Within MACE-MPA-0+D3(BJ) (machine-learned potential), MgTiO3 in Cmcm is found to have a polycrystalline shear modulus in the Voigt-Reuss-Hill approximation of 72.86 GPa, a Young's modulus (Voigt–Reuss–Hill average) of 193.7 GPa, a polycrystalline Poisson's ratio ν (Hill average) of 0.329, a speed of sound (longitudinal, polycrystalline) of 8.333 km/s, an isotropic aggregate VS of 4.203 km/s and a Debye temperature (elastic) of 658.4 K. As measured, MgTiO3 (R-3) has a Debye temperature of 687 K (from elastic constants, from the density and sound velocities measured by Liebermann). As measured, MgTiO3 (ilmenite structure, R-3) has a longitudinal speed of sound of 8.38 km/s (polycrystal) and a transverse speed of sound of 4.49 km/s (polycrystal).